Calculated properties

Compound & Space group & Case & Functional & Remark & Result & experimental value \\
\hline
lanthanum iron aluminum oxide (La2FeAlO6) & I4/m & - & GGA-PBE & doubtful: the run may have ended in a false, metastable or unconverged electronic or spin state & magnetization M 0.26 μB/atom & - \\
Mo2SeTe3 & P3m1 & ε_[0001] = +1.6%, uniaxial & GW (G0W0@PBEsol) & - & calculated minimum direct energy gap 1.143 eV & - \\
sodium lanthanum hafnium oxide (NaLaHf2O6) & Amm2 & - & GGA-PBE & - & V/N 13.9 Å³/atom & - \\
lanthanum barium tantalum oxide (LaBa2TaO6) & C2/m & - & MACE-MPA-0 (machine-learned potential) & - & formation enthalpy -3.25 eV per atom & - \\
rubidium lanthanum molybdenum oxide (RbLaMoO5) & P4/nmm & at 3 gigapascals & GGA-PBEsol & - & calculated minimum direct energy gap 3.177 eV & - \\
HfSSe & P-3m1 & - & DFT-LDA & doubtful: the gap is so narrow that the bands may be crossed or inverted & calculated minimum direct energy gap 0.873 eV & - \\
TiSSe & P3m1 & at the lattice parameters of HfSSe & PBE+D3(BJ) & - & G_Hill 17.18 GPa; modulus of elasticity (Hill average) 36.91 GPa; C11 79.82 GPa; C12 8.33 GPa; C13 -1.90 GPa; C33 12.08 GPa & - \\
intermetallic CoPd & P-3m1 & - & DFT-LDA & - & magnetization M 0.98 μB/atom & CoPd (alloy, Fm-3m): saturation moment per atom 1.165 μB (magnetic induction) \\
EuYNi2B8 & I4/mmm & - & PBE+U & - & lattice parameter a 7.612 angstrom; lattice parameter c 8.583 angstrom & - \\
2H-GaAs & - & - & WC & - & calculated minimum direct energy gap 0.264 eV & GaAs (zincblende, F-43m): band gap 1.4 eV \\
Zn5HgS3Te3 & P3m1 & - & Stillinger-Weber (force field) & - & lowest zone-centre optic mode frequency (negative when imaginary) 31.40 cm^-1 & - \\
InAlPBi & R3m & - & GGA-PBE & - & density of states N(E) averaged over approximately E_F ± 0.2 eV 0.232 states/eV per atom; average Fermi velocity 4.155 10⁵ m/s & - \\
manganese aluminum germanide (Mn3AlGe) & Pm-3m & at 10 gigapascals & DFT-LDA & - & magnetization M 1.24 μB/atom & - \\
potassium tantalum niobium oxide (K3Ta2NbO9) & P4/mmm & - & SevenNet-l3i5 (machine-learned potential) & without LO-TO splitting & maximum zone-center phonon frequency (no LO-TO splitting) 786 cm^-1 & - \\
Ba2TiVS6 & P-3m1 & -2% biaxial strain in the (0001) plane & GGA-PBE & - & V/N 21.8 Å³/atom & - \\
ZrTi3O8 & C222 & +3% biaxial strain in the (010) plane, other dimensions held & HSE & - & calculated electronic band gap 3.48 eV & - \\